{"compound": "β-quartz silicon(IV) oxide", "system": "+1.5% [1-100] uniaxial strain", "method": "DFT (LDA)", "average volume per atom [A^3/atom]": 13.5, "experiment": "unstrained SiO2 (P6222): volume = 13.23 Å³/atom (diffraction)"}
{"compound": "tin(IV) oxide", "space_group": "P6_222", "method": "DFT (PBE)", "min. optical phonon freq. at Γ (imag. as negative) [cm^-1]": -91.89}